DFT results

At the PBEsol level, wurtzite magnesium sulphide (space group P6₃mc, No. 186) (+1.6% biaxial strain in the (0001) plane) shows a volume of 23 Å³ per atom. As measured, unstrained MgS (Fm-3m) has a volume of 17.61 Å³/atom (diffraction).
At the r2SCAN level, rhombohedral IrCoSi₄ (space group R-3m, No. 166) (at 1.5 GPa) shows a volume of 14 Å³ per atom.
According to GFN1-xTB (tight binding), orthorhombic ordered Sn₀.₅Ge₀.₅ (space group Pmma, No. 51) (at 6 GPa) has a volume of 26 Å³ per atom.
According to PET-OMAD-S (machine-learned potential), CaF2-type nickel disilicide (-0.8% uniaxial strain along [001]) has a volume of 13 Å³ per atom. As measured, unstrained NiSi2 (Fm-3m) has a volume of 13.17 Å³/atom (diffraction).